Crystal; Symmetry; System; expt.; Theory; Result
LiMnAs; R-3m; transition: Néel; -; r2SCAN fit to orders; "Curie-Weiss temperature from energy mapping -2041 K; width of the magnon spectrum from mapping the energies of magnetic orders onto a spin model 48 meV"
rocksalt CrN; -; transition: Néel; -; r2SCAN fit to orders; Curie-Weiss temperature from energy mapping -1493 K
Cr2O3; R-3c; transition: Néel; Curie-Weiss temperature -485 K (Al2O3 type); r2SCAN+U+rVV10 fit to orders; "Curie-Weiss temperature from energy mapping -180 K; width of the magnon spectrum from mapping the energies of magnetic orders onto a spin model 61 meV; spin-wave velocity vsw from exchange constants fitted to different magnetic orders 12.4 km s⁻¹"
LaFeO4; I41/amd; transition: Curie; -; r2SCAN+U fit to orders; Curie-Weiss temperature from energy mapping 63 K
RbFeSe2; C2/c; transition: Néel; -; r2SCAN+rVV10 fit to orders; "Curie-Weiss temperature from energy mapping -1909 K; width of the magnon spectrum from mapping the energies of magnetic orders onto a spin model 531 meV; spin-wave velocity vsw from exchange constants fitted to different magnetic orders 194.2 km s⁻¹"
Li3MnCuAs2; P6_3mc; transition: Néel; -; r2SCAN fit to orders; Curie-Weiss temperature from energy mapping -750 K
CrBr2; C2/m; transition: Néel; Curie-Weiss temperature -173 K (with the field in the plane of the layers, from the magnetic susceptibility, on a single crystal); r2SCAN+rVV10 fit to orders; Curie-Weiss temperature from energy mapping -108 K
MgMnSeS; P4/nmm; transition: Néel; -; r2SCAN fit to orders; "Curie-Weiss temperature from energy mapping -352 K; width of the magnon spectrum from mapping the energies of magnetic orders onto a spin model 25 meV"